B1 potassium hydride | HSE06@PBE | calculated Eg: 4.5 eV
TiTaRu2 (space group P4/mmm, tetragonal) | SevenNet-l3i5 (machine-learned potential) | E_form: -0.6 eV per atom
CuPt-ordered InGaP2 (space group R3m, rhombohedral) | LDA | electron effective mass m*: 0.07 m_0; vs measured: InGaP2 (partially ordered, R3m): electron mass = 0.08 m_e (film, from linear shift of interface free-electron to acceptor line in GaAs/InGaP2 heterostructure, magneto-photoluminescence)
rock salt titanium(IV) carbide, biaxially strained by +0.8% in the (001) plane | r2SCAN | average volume per atom: 10 Å3/atom; vs measured: unstrained TiC (Fm-3m): volume = 10.13 Å³/atom (diffraction)
rock salt lithium chloride | LDA | average volume per atom: 15 Å3/atom; vs measured: volume = 17.00 Å³/atom (diffraction)
CaCN2 (space group R-3m), -0.8% biaxial strain in the (0001) plane | r2SCAN | lattice parameter a: 3.659 Å | lattice constant c: 14.89 Å | crystallographic density Dx: 2.311 g/cm^3 | average nearest-neighbor distance: 1.536 Å | shortest Ca–neighbor distance in the first coordination shell: 2.456 Å | longest center-to-vertex distance in the Ca coordination polyhedron: 2.456 Å; vs measured: unstrained CaCN2 (F5_1 type, R-3m): a = 3.68, c = 14.88 Å; unstrained CaCN2 (R-3m): density = 2.29 g/cm³ (given as specific gravity)
antifluorite dilithium oxide, biaxially strained by +2% in the (001) plane | PBEsol (remark: doubtful) | average κL at 300 K: 14.35 W m-1 K-1 | lattice thermal conductivity perpendicular to the c axis at 300 K: 14.60 W m-1 K-1 | κL along the c axis at 300 K: 13.84 W m-1 K-1 | lattice thermal conductivity (κxx + κyy + κzz)/3 at 300 K with one isotope per element: 14.65 W m-1 K-1
C54 titanium disilicide (space group Fddd, orthorhombic), at 8 GPa | PET-OMAD-S (machine-learned potential) (remark: without LO-TO splitting) | highest Γ-point phonon frequency: 463 1/cm
vacancy-ordered double perovskite rubidium chloroplatinate | WC | average volume per atom: 27 Å3/atom; vs measured: volume = 26.81 Å³/atom (diffraction)
ZrNb3C4 (space group Pmmm, orthorhombic) | LDA (VWN) | calculated Eg: 0.0 eV
B2 ScRu | PBE | DOS near EF (about ±0.2 eV): 0.935 states/eV per atom | Fermi-surface average of vF: 5.156 10⁵ m/s
tetragonal platinous sulfide | GW (G0W0 from PBE) | calculated minimum direct band gap: 1.335 eV; vs measured: optical gap = 0.8 eV (300 K, direct)
KLiTe (space group P4/nmm, tetragonal) | PET-OMAD-S (machine-learned potential) | C44: 11.13 GPa | ν_VRH: 0.243 | polycrystalline longitudinal elastic wave velocity vl: 3.284 km/s | transverse acoustic velocity vT in polycrystalline form: 1.914 km/s | θD^el: 205.7 K
Pb4SeS3 (space group Pm-3m, cubic) | LDA | G_Hill: 33.66 GPa | VRH-averaged elastic modulus E: 85.89 GPa | highest Γ-point phonon frequency of the simulation cell: 120.4 1/cm | energy relative to the composition-weighted average of PbSe and PbS in their Fm-3m forms: 10.12 meV atom⁻¹ | ν_VRH: 0.276 | polycrystalline longitudinal elastic wave velocity vl: 3.652 km/s
HgAlGaS4 (space group I-4, tetragonal) | PET-OMAD-S (machine-learned potential) | bulk modulus B: 40 GPa
TiNi2Sn (space group Fm-3m, cubic) | MACE-MPA-0 (machine-learned potential) | average volume per atom: 14 Å3/atom; vs measured: volume = 14.11 Å³/atom (diffraction)